Formula  Symmetry  Theory  Result  expt.
C3Si2W  I-4m2, No. 119  PBEsol  elastic stiffness c33 381.5 GPa; elastic stiffness c44 85.82 GPa; polycrystalline Poisson's ratio ν (Hill average) 0.329; longitudinal sound velocity vl (polycrystalline) 7.094 km/s; aggregate shear-wave velocity VS 3.583 km/s; Debye temperature derived from elastic moduli 534.2 K  -
barium silicide (BaSi2)  R-3m, No. 166  r2SCAN  atomic volume 27 Å^3/atom  BaSi2 (P-3m1): volume 25.20 Å³/atom (diffraction)